Computed values

| Formula | Space group | System | Method | Remark | Theoretical bandgap energy [eV] | lab value |
|---|---|---|---|---|---|---|
| titanium tin sulfide TiSnS4 | #10 | freestanding sheet, 3 layers | vdW-DF | - | 0.00 | - |
| Ta2O5 | Cmmm | (010) surface, 19.5 Å film | HSE06@PBE | - | 2.84 | bulk Ta2O5 (phase not stated): band gap = 3.85 eV (crystalline) |
| cesium lithium indium chloride Cs2LiInCl6 | #166 | - | r²SCAN | - | 3.98 | - |
| NiPSe2S | - | freestanding sheet | r²SCAN | not the ground state | 0.62 | - |
| BiSbTe3 | R3m | - | HSE | - | 0.32 | - |
| zinc blende hafnium monocarbide | - | (110) surface plane, 7.1 Å film | HSE06@PBE | - | 1.03 | - |
| ordered Hf0.5Ti0.5O2 | #11 | - | GGA-PBE | - | 3.20 | Hf0.5Ti0.5O2 (orthorhombic, Pbcn): optical gap = 3.42 eV (nanostructure, nanocrystalline sputtered film, allowed indirect transition, optical transmission) |
| ordered Sn0.5Ge0.5O2 | #14 | (001) surface plane, 7.4 Å film | GGA-PBEsol | - | 0.93 | - |
| Heusler FeCo2Ge | - | (110) surface plane, 8.0 Å film | DFT-LDA | - | 0.00 | - |
| ordered AlAs0.75P0.25 | #215 | - | HSE | - | 2.01 | - |
| indium gallium aluminum phosphide InGaAlP3 | #20 | (110) surface plane, 5.3 Å film | r²SCAN | - | 1.26 | - |
| aluminum arsenide | - | - | HSE | - | 2.13 | band gap = 2.15 eV (300 K) |
| PdSeS | #29 | (100) surface plane, 11.4 Å film | HSE | - | 0.00 | bulk PdSeS (PdS2 type): band gap = 0.65 eV |
| cubic perovskite potassium trifluorozincate | - | - | GGA-PBEsol | - | 3.71 | - |
| MoSeTe | - | freestanding sheet | GGA-PBE | - | 1.28 | - |
| cadmium(II) chloride | #58 | (001) surface plane, 3.9 Å film | r²SCAN | - | 4.03 | bulk CdCl2 (R-3m): band gap = 6.4 eV (single crystal, near-normal-incidence reflectance) |
| Mn-Fe compound Mn2Fe3 | - | slab cut parallel to the (001) plane, about 13 Å thick ({310} on the underlying cubic axes) | GGA-PBEsol | - | 0.00 | - |
| germanium monosulfide | #160 | (11-20) surface plane, 22.6 Å film | GGA-PBEsol | - | 0.53 | bulk GeS (orthorhombic, Pnma): band gap = 1.74 eV (4.2 K) |
| ZrAsP | Pmc21 | - | TPSS | - | 0.00 | - |
| corundum-type indium sesquioxide | - | (0001) surface plane, 7.3 Å film | HSE06@PBE | - | 2.96 | bulk In2O3 (corundum type, R-3c): band gap = 3.0 eV (approximate) |
| WTaS2Te2 | #8 | freestanding sheet, 1 layer | r2SCAN+rVV10 | - | 0.00 | - |
| Rh-Sn compound Rh2Sn | #62 | (100) surface plane, 8.3 Å film | GGA-PBEsol | - | 0.00 | - |
| spinel cadmium chromium selenide | - | - | B3LYP | - | 1.63 | band gap = 1.32 eV (spinel) |
| ordered Ga1.5Al0.5O3 | #146 | - | HSE | - | 4.78 | Ga1.5Al0.5O3 (alloy, monoclinic beta, C2/m): band gap = 5.15 eV (film, XPS energy loss onset) |
| Sb2Se2Te | R-3m | sheet, 2 layers | PBE+D4 | - | 0.43 | - |
| ordered CoGe0.25Si0.75 | #38 | - | LAK | - | 0.00 | - |
| modified-fluorite ruthenium oxide | - | (110) surface plane, 6.8 Å film | AM05 | - | 0.00 | bulk RuO2 (rutile, P42/mnm): band gap = 0 eV (metallic, no gap) |
| Sb3GaSe4Te2 | #8 | freestanding sheet, 2 layers | r2SCAN+D4 | doubtful: the gap is so narrow that the bands may be crossed or inverted | 0.13 | - |
| chalcopyrite CdSiAs2 | I-42d | - | r²SCAN | - | 1.09 | band gap = 1.55 eV (chalcopyrite, 298 K, direct) |
| moncheite (platinum ditelluride) | - | (11-20) surface plane, 4.1 Å film | GGA-PBE | - | 0.00 | PtTe2 (1T monolayer, P-3m1): band gap = 0.51 eV (monolayer, film, scanning tunneling spectroscopy) |
| CoWP | Pnma | (001) surface, 10.1 Å film | GGA-PBE | - | 0.00 | - |
| PbBi2Te4 | - | sheet | LAK | - | 1.44 | - |